First-principles data

We ran PBE on zinc-blende tin carbide(110) (7.1 Å film, hydrogen-capped) and found that its computed energy band gap is 2.25 eV.
When Zr3CN2 in I4/mmm is calculated with RPBE, the density of states N(E) averaged over approximately EF ± 0.4 eV is 0.254 states/eV per atom.
When ordered MgS0.5Te0.25Se0.25 in Pm is calculated with PW91, the reciprocal of the direction-averaged inverse hole effective mass is 0.534 m₀.
When a substitutional carbon impurity at the nitrogen site in Ge3N4 (germanium nitride) in I-43d (1 in 16) is calculated with PBEsol, the a-axis length is 6.837 angstrom, the average of the 3 shortest interatomic distances from the doping site is 1.902 angstrom and the relative change in mean atomic volume is 1.044 %.
We ran rev-vdW-DF2 on Se substituting for S in a sheet of TaS2 (1 in 24) (remark: doubtful) and found that its work function is 5.28 eV.
We ran r²SCAN on Sc2InN3(010) in Immm (9.2 Å film) and found that its computed lowest direct band-gap energy E_dir is 1.782 eV.
When the (110) surface of zinc-blende InSb in F-43m (6.9 Å film) is calculated with r²SCAN, the VBM depth below vacuum is 4.80 eV. In experiments on the (110) surface of InSb (F-43m), the ionisation energy is 4.77 eV (single crystal, (110) face, 300 K, p-type, 5e14 cm-3, photoelectric emission).
We ran MACE-MPA-0 (machine-learned potential) on neutral nitrogen in an interstitial position in AuAg in R-3m (32-atom cell, Ag-rich) and found that its formation energy is 3.44 eV.
We ran WC on VNb2TaO8 in Cmm2 and found that its density of states N(E) averaged over approximately EF ± 0.4 eV is 0.491 states/eV per atom, its near-EF spin polarization is 33.43 % and its highest spin moment of any atom is 2.182 Bohr magnetons.
When Sn3S2Se4 in C2/m is calculated with r²SCAN+D3(BJ), the computed energy band gap is 1.17 eV.
We ran PET-OMAD-S (machine-learned potential) on LaIrGe3 in I4mm and found that its ΔHf is -0.75 eV atom⁻¹.
We ran r²SCAN+D3(BJ) on InTe (indium monotelluride) in P6_3/mmc and found that its computed lowest direct band-gap energy E_dir is 0.826 eV. Experimentally, InTe (P63/mmc) has a band gap of 2.1 eV (film, 1 layer, scanning tunnelling spectroscopy).
When a neutral zinc vacancy in ordered Mg0.25Cd0.5Zn0.25O in Amm2 (32-atom cell) is calculated with PBEsol, the avg. 1NN radial relaxation around the defect (+ outward, − inward) is 0.351 angstrom and the largest displacement magnitude among host-lattice atoms is 0.441 angstrom.
We ran LDA on WMoN(100) in I-4m2 (8.5 Å film) and found that its work function is 4.38 eV.
We ran MACE-MPA-0 (machine-learned potential) on neutral gallium on the magnesium site in MgGa2GeN4 in Pmm2 (32-atom cell, from the pure elements) and found that its formation energy is 1.01 eV.
We ran LDA on the (11-20) facet of ZnSiN2 (zinc silicon nitride) in R3m (7.7 Å film) and found that its VBM depth below vacuum is 5.71 eV.
We ran PBE on a neutral nitrogen vacancy (site 1 of 3) in Ta2Nb2CN3 in P3m1 (32-atom cell) and found that its avg. 1NN radial relaxation around the defect (+ outward, − inward) is -0.005 angstrom and its largest displacement magnitude among host-lattice atoms is 0.046 angstrom.
When B2NAs(010) in C2/m (5.3 Å film) is calculated with LDA, the conduction band minimum below the vacuum level is 5.19 eV.
When YLuV2O8 in I-4m2 is calculated with PET-MAD-S 1.6+D3(BJ) (machine-learned potential), the elastic stiffness coefficient c44 is 48.79 GPa.
When FeB-type titanium monoboride is calculated with PBE, the density of states N(E) averaged over approximately EF ± 0.2 eV is 0.513 states/eV per atom.
When ordered AlP0.2As0.8(11-20) in R3m (8.0 Å film) is calculated with r²SCAN, the computed lowest direct band-gap energy E_dir is 1.770 eV.
When HfPtGe2(010) in Pmn2_1 (11.7 Å film) is calculated with LDA (remark: doubtful: it includes the strain energy of another functional's geometry), the surface energy γ is 1.58 J/m2.
We ran PBE+D3(BJ) on a substitutional iron impurity at the molybdenum site in ordered W0.5Mo0.5SSe in P3m1 (1 in 4) and found that its a-axis length is 3.213 angstrom, its unit-cell parameter c is 12.39 angstrom, its average of the 6 shortest interatomic distances from the doping site is 2.388 angstrom and its relative change in mean atomic volume is -0.469 %.
We ran PBE on Ge2SiC(11-20) in R3m (7.1 Å film) and found that its work function is 4.52 eV.